Calculated properties

With r2SCAN, we obtain for orthorhombic Zr3AlN (zirconium aluminum nitride) (Cmcm) (+3% [010] uniaxial strain) an average volume per atom of 17.8 Å³/atom. With PBEsol, we obtain for tetragonal CaRuCuSi2 (calcium ruthenium copper silicide) (I-4m2) (under biaxial strain of -1% in the (001) plane) an average volume per atom of 15.9 Å³/atom. Calculations on Rh3PtAl4 (R-3m) with PBEsol yield an average volume per atom of 13.5 Å³/atom. With PBEsol, we obtain for orthorhombic Mg5BeNiO8 (magnesium beryllium nickel oxide) (Immm) an average volume per atom of 9.2 Å³/atom. Calculations on rhombohedral MoNbCSi (R3m) (at a pressure of 3 GPa) with r2SCAN yield an average volume per atom of 13.4 Å³/atom. With vdW-DF-cx, we obtain for orthorhombic NbTe3 (niobium telluride) (Cmcm) an average volume per atom of 26.1 Å³/atom. With PBEsol, we obtain for Ag2ZnSnS4 (Aem2) an average volume per atom of 22.3 Å³/atom. Calculations on rhombohedral PtAgF6 (platinum silver fluoride) (R-3) (at a pressure of 12 GPa) with r2SCAN yield an average volume per atom of 11.5 Å³/atom. Calculations on Lu6UO12 (R-3) with MACE-MPA-0+D3(BJ) (machine-learned potential) yield an average volume per atom of 13.1 Å³/atom. Calculations on BaY2Se3 (P-3m1) (C2/m order) with PBEsol yield an average volume per atom of 26.2 Å³/atom. Calculations on cubic UPd4Sn intermetallic (F-43m) with MACE-MPA-0 (machine-learned potential) yield an average volume per atom of 18.5 Å³/atom. Calculations on Pt3Ti2CuAl6 (Cmmm) with vdW-DF-C09 yield an average volume per atom of 14.7 Å³/atom. With LDA, we obtain for Si (C2/m) (+2.4% biaxial strain in the (010) plane) an average volume per atom of 21.1 Å³/atom. When unstrained Si (Fd-3m) is measured, the volume is 20.02 Å³/atom (diffraction). With WC, we obtain for tetragonal KIF (I4/mmm) an average volume per atom of 26.6 Å³/atom. With r2SCAN+D4, we obtain for triclinic C16H15 (P-1) (at a pressure of 1.5 GPa) an average volume per atom of 7.9 Å³/atom. With PBEsol, we obtain for LaPd6Pb (P4/mmm) an average volume per atom of 17.2 Å³/atom. With LDA, we obtain for C6H18B3Cl6N3Si3 (R3c) an average volume per atom of 11.7 Å³/atom. Experimentally, it has a volume of 13.68 Å³/atom (diffraction). With HSE06, we obtain for monoclinic InPbBi intermetallic (Cm) an average volume per atom of 30.8 Å³/atom. Calculations on K2CAs2 (I4/mmm) with WC yield an average volume per atom of 40.6 Å³/atom. With r2SCAN, we obtain for tetragonal TiTaNiAl5 intermetallic (P4/mmm) an average volume per atom of 15.1 Å³/atom. With MEAM (force field), we obtain for rhombohedral Ti3Ni4 intermetallic (R-3) (at a pressure of 12 GPa) an average volume per atom of 12.2 Å³/atom. In the lab, Ti3Ni4 (R-3) at ambient pressure shows a volume of 13.03 Å³/atom (293 K, diffraction). Calculations on tetragonal AgIn3Sb2Se2 (P-4m2) with PBEsol yield an average volume per atom of 30.9 Å³/atom. Calculations on orthorhombic VW2Si6 (vanadium tungsten silicide) (Immm) (at a pressure of 4 GPa) with r2SCAN yield an average volume per atom of 12.9 Å³/atom. Calculations on Sr2CaMgCl8 (Cmmm) (+2% biaxial strain in the (100) plane) with PBEsol yield an average volume per atom of 29.2 Å³/atom.